compound, space group, system, method, volume [Å³/atom], measured
tetragonal WNbGeSi3, P4/mmm, -, PET-OMAD-S (machine-learned potential), 14.2, -
monoclinic SrZrSi2O7, C2, -, r2SCAN+D3(BJ), 12.8, "SrZrSi2O7 (P21/c): volume 13.28 Å³/atom (295 K, diffraction)"
Au2In3Sb, P-4m2, -, HISS, 24.2, -
rhombohedral Te2Se, R3m, -, MACE-MPA-0+D3(BJ) (machine-learned potential), 29.2, -
rhombohedral As2SSe2, R-3m, (0001) in-plane biaxial strain of -0.75%, r2SCAN+D3(BJ), 21.8, -
tetragonal Ag2LuGaSe4, I-4, -, WC, 26.4, -
Rb2AuH5, I4mm, -, PET-MAD-S 1.6+D3(BJ) (machine-learned potential), 18.4, -
ZrAuCl6, P-1, -, HSE06+D3(BJ), 24.6, -
monoclinic Be3ZnAt8, C2, -, HSE06+D3, 40.4, -
rhombohedral Na2SnTeO6, R3, -, DFT-PBEsol, 13.2, Na2SnTeO6 (P21/c): volume 11.35 Å³/atom (diffraction)
monoclinic Ag2CdSnS4, Pm, [100] axis strained uniaxially by +3%, DFT-r2SCAN, 25.0, -
tetragonal Pb2FeO2F2, I4/mmm, -, PET-OMat-S (machine-learned potential), 16.2, -
tetragonal AgHg2InSe4, I-42m, (001) in-plane biaxial strain of -2%, DFT-PBEsol, 27.8, -
Ba3Sc2WO9, P-3m1, -, DFT-PBEsol, 13.7, -
CdI2-type hafnium(IV) selenide, -, at p = 1 GPa, r2SCAN+rVV10, 24.5, -
Nb2SiP, P4mm, -, DFT-r2SCAN, 15.8, -